First-principles data

formula, space group, case, lab value, functional, result
HfZr₂N₄, Cmcm, -, -, r2SCAN+rVV10, volume 12.1 Å³/atom
CdZn₄Se₅, I4̄, "temperature: 900, bands: hse06, carriers: electrons, doping: 19", -, "AMSET without the carriers' screening of phonons (r2SCAN's bands fitted to HSE06's, with spin-orbit coupling)", Seebeck coefficient with 10¹⁹ electrons per cm³ at 900 K by AMSET -195 μV/K
Fe₆CoGe, R3̄m, -, -, "r2SCAN, with independent particles", film's extinction coefficient k at 193 nm 1.65; film's refractive index n at 193 nm 1.61; thickness for an optical density of 3 at 193 nm 66 nm
LaPd₄Sn₁₂, Im3̄, -, -, "Eliashberg theory (on r2SCAN's linear response, with PBEsol's spin-orbit correction)", "coherence length without defects in r2SCAN, with any correction for spin-orbit coupling 160 nm; product of λ and the phonons' mean square energy in r2SCAN, with any correction for spin-orbit coupling 79 meV²; logarithmic mean energy of the phonons that couple in r2SCAN, with any correction for spin-orbit coupling 7.6 meV"
AgCuCdSiSe₄ (103) surface, I4̄, -, -, DFT (r2SCAN), surface energy 0.38 J/m2
Ti2V2O7, C2/m, -, -, r2SCAN+U, net magnetic moment 0.00 μB/atom
zincblende gallium(III) arsenide, F4̄3m, -, -, hybrid DFT (HSE06), lattice thermal conductivity in its best direction at 300 K by the Boltzmann equation in HSE06 45.05 W/(m K); rise in the lattice thermal conductivity in HSE06 at 300 K with one isotope of each element 2.3 %
Er₃GaTe₂, Immm, -, -, r2SCAN+rVV10, formation energy -1.27 eV/atom
NaMnGe₂O₆, C2/c, -, "ordered moment = 1.92 μB (for Mn, 3 K, neutron powder diffraction)", r2SCAN+U, largest atomic moment 3.36 μB; magnetisation 0.40 T; lead of parallel spins over the best other order 2 meV per magnetic atom
Ca₅In₂Sb₆ (110) surface, Pbam, -, -, r2SCAN+rVV10, surface energy 0.68 J/m2
Ca3Bi2Ge3O12, Ia-3d, -, -, DFT (r2SCAN), calculated least direct gap 3.29 eV
Bi₃InSe₆, R3m, -, -, r2SCAN+rVV10, density 7.18 g/cm³; energy above competing phases 4 meV/atom; cohesive energy 3.14 eV/atom